DFT results

crystal; space group; case; theory; remark; result; expt.
2H-Ge; -; -1% uniaxial strain along [1-100]; DFT-PBEsol; without LO-TO splitting; top optical phonon 291 cm⁻¹; unstrained Ge (4-layer polytype, P63/mmc): highest zone-centre phonon 299 cm⁻¹ (powder, Raman)
rhombohedral Mg₃Cu₃In; R-3m; -; DFT-PBEsol; -; bulk modulus 70 GPa; -